Formula & Symmetry & Theory & Remark & Result & measured \\
\hline
rubidium beryllium borate fluoride & R32 & HSE06 & - & calculated minimum direct energy gap 7.73 eV; volumetric mass density 2.88 g/cc; energy relative to competing phases -37 meV per atom & optical gap = 7.75 eV (UV absorption edge) \\
Li$_2$Mn$_4$Se$_5$ & I$\bar{4}$ & a study of an altermagnet's splitting in HSE06 (with r²SCAN+rVV10's k-mesh correction) & from a coarse k-mesh & mean AM spin splitting at the HSE06 level 0.046 eV & - \\
Rh2CoSb & I4/mmm & r2SCAN & - & average volume per atom 14.6 A^3/atom & - \\
Cs2CrTiCl6 & C2/m & r2SCAN & the magnetic order is undecided & magnetic moment 0.00 Bohr magnetons per atom & - \\